Simulation summary

Calculations on hexagonal diamond silicon (+1% uniaxial deformation along [1-100]) with LDA yield a calculated E_gap of 0.24 eV. As measured, unstrained Si (4-layer polytype, P63/mmc) has a band gap of 1.2 eV (optical transmission).

With HSE06@PBE, we obtain for a sheet of InGaSe2 a calculated E_gap of 2.07 eV.

Calculations on B20 iron monosilicide with PBE0 yield a calculated E_gap of 2.27 eV. As measured, it has a band gap of 0.04 eV (approximate, correlated semiconductor, low-temperature gap).

With PBEsol, we obtain for rocksalt titanium carbide (Fm-3m) (+1.5% (001) biaxial strain) a calculated E_gap of 0.00 eV.